Calculated properties

Within DFT (r2SCAN), Zr5CuCd4 (space group P4/n) is found to have a formation energy of -0.10 eV per atom.
Zr₃In (010) (space group Cmcm) was studied in DFT (r2SCAN), where its surface energy equals 1.11 J/m².
Within DFT (r2SCAN), Ti₂CuAuSi₂ (110) (space group P-4m2) is found to have a work function of 4.58 eV.
MgCdSi₂As₄ (space group I-4) was studied in hybrid DFT (HSE06), where its calculated least direct gap equals 1.91 eV, its calculated band gap with spin-orbit coupling equals 1.83 eV, its density equals 4.32 g/cm³ and its energy above competing phases equals -2 meV/atom.
SrThW4Si4C2 (space group P4/mmm) was studied in DFT (r2SCAN), where its bulk modulus equals 181 GPa.
NaCaSb (space group P-62m) was studied in r²SCAN+rVV10, where its calculated band gap equals 1.32 eV.
Ca₂Sc₂O₅ (0001) (space group P-3m1) was studied in r²SCAN+rVV10, where its surface energy equals 0.26 J/m².
Within r²SCAN+rVV10, In3SeS4 (space group Cm) is found to have a volume of 24.9 Å³ per atom.
Within DFT (r2SCAN), sodium tetrathiotantalate (space group P-42₁c) is found to have a calculated band gap of 2.58 eV.
Within DFT (r2SCAN), CaY₈PtTe₈ (2-1-16) (space group R-3) is found to have an adsorption energy of whole H2 in r2SCAN of -0.22 eV.
KInHfTeSe₆ (space group P312) was studied in r²SCAN+rVV10, where its bulk modulus equals 23 GPa.
NaLiMgSiTe4 (space group Pc) was studied in hybrid DFT (HSE06), where its calculated least direct gap equals 2.78 eV, its calculated band gap with spin-orbit coupling equals 2.45 eV, its density equals 3.75 g/cm³ and its energy above competing phases equals 14 meV/atom.
Within DFT (r2SCAN), Cd2As2Te (space group P2221) is found to have a bulk modulus of 39 GPa.
Within r²SCAN+rVV10, Zn4Ta2O9 (space group P-3c1) is found to have a density-of-states mass of the electrons of 0.56 mₑ, a density-of-states mass of the holes of 2.57 mₑ, an electrons' least distance to the next band, among the states near their edge of 0.26 eV, an electron mass in the lightest direction of 0.49 mₑ, an electron mass in the heaviest direction of 0.82 mₑ and a distance from the electrons' edge to the other spin's of 0.00 eV.
Ge₃Sb₄O₁₂ (110) (space group I-43d) was studied in DFT (r2SCAN), where its ionization potential equals 6.42 eV.
The (110) surface of PtAlSi (space group F-43m) was studied in DFT (r2SCAN), where its surface energy equals 1.53 J/m².
The (100) surface of LaCo2B2 (space group I4/mmm) (slab: large) was studied in DFT (r2SCAN), where its adsorption energy of H2O by r2SCAN equals -1.00 eV, its adsorption energy of NH3 by r2SCAN equals -0.93 eV and its adsorption energy of H2O less that of NH3 by r2SCAN equals -0.080 eV.
VCoSi (space group Pnma) was studied in DFT (r2SCAN), where its formation energy equals -0.55 eV per atom.
Within r²SCAN+rVV10, aluminium monotelluride (space group C2/m) is found to have a density of 3.80 g/cm³ and a cohesive energy of 3.49 eV/atom.
Within r²SCAN+D4, 2H-tantalum(IV) selenide (space group P6₃/mmc) is found to have a volume of 22.6 Å³ per atom. In experiments on it, the volume is 21.58 Å³/atom (diffraction).
Ni3Sn-type UPt₃ (0001) was studied in RPBE, where its adsorption energy of O by RPBE equals -0.89 eV, its adsorption energy of CO by RPBE equals -0.72 eV and its adsorption energy of O less that of CO by RPBE equals -0.17 eV.
A neutral Pt vacancy in Rh3Pt3Sn2Bi4 (space group C2/m) was studied in r²SCAN+rVV10, where its change of the net moment by a vacancy equals 0.00 μB.
CsLiGa₂Te₂Se₂ (space group P2) was studied in r²SCAN+rVV10, where its volume equals 33.0 Å³ per atom.
Mg₃Co₂F₁₂ (space group P-42₁m) was studied in DFT (r2SCAN), where its shear modulus equals 38 GPa and its Young's modulus equals 99 GPa.